Simulation summary

crystal; symmetry; system; functional; remark; result; observed
rhombohedral Al2Ga3InN6; No. 146; -; HSE06@PBE; -; theoretical min. direct gap 3.210 eV; -
tetragonal YbFCl; No. 129; at 3 GPa; DFT-HSE06; "doubtful: two programs disagree under PBEsol; 4f levels left out"; theoretical min. direct gap 7.266 eV; -
zinc-blende CdSe; F-43m; +2.4% biaxial strain in the (110) plane; mBEEF; -; theoretical min. direct gap 1.029 eV; unstrained CdSe (sphalerite, F-43m): band gap = 1.7 eV (300 K, direct)
monoclinic PtSn2S6; No. 12; -; HSE06+D3; -; theoretical min. direct gap 2.499 eV; -
Ba3SrTa2O9; P63/m; -; DFT (LDA); -; theoretical min. direct gap 4.159 eV; -
MgHg5SeTe5; P3m1; -; DFT-HSE06; -; theoretical min. direct gap 0.204 eV; -
Cd4STe3; P3m1; -; CAM-B3LYP; -; theoretical min. direct gap 3.544 eV; -
trigonal ZnAuLaSb2; No. 156; -; HSEsol; -; theoretical min. direct gap 0.151 eV; -
orthorhombic titanium orthosilicate (TiSiO4); No. 65; -; HSE12s; -; theoretical min. direct gap 3.003 eV; -
orthorhombic Hg2MgTe3; No. 44; -; HSEsol; -; theoretical min. direct gap 0.931 eV; -
cubic RhKCs2F6; No. 225; -; TPSSh; -; theoretical min. direct gap 3.766 eV; -
hexagonal SnCdSeTe; No. 186; -; DFT-HSE06; -; "theoretical min. direct gap 0.818 eV; harmonic mean of the directional hole effective masses 0.299 mₑ"; -
cubic Hg3BeS4; No. 215; -; DSH; -; "theoretical min. direct gap 1.561 eV; median of the energy distribution of optical transitions 5.602 eV"; -
trigonal gallium(II) sulfide (GaS); No. 164; -; HSE06+D3; -; "theoretical min. direct gap 2.647 eV; elastic modulus C44 7.36 GPa; νH 0.109"; GaS (P63/mmc): smallest direct gap = 2.92 eV (modulated reflectance at room temperature)
tetragonal B7NP6; No. 119; +3% biaxial strain in the (001) plane; DFT-HSE06; -; theoretical min. direct gap 1.258 eV; -
monoclinic C2N4O4Se3; No. 15; -; HSE06+D3; -; "theoretical min. direct gap 2.080 eV; harmonic mean of the directional hole effective masses 4.086 mₑ"; -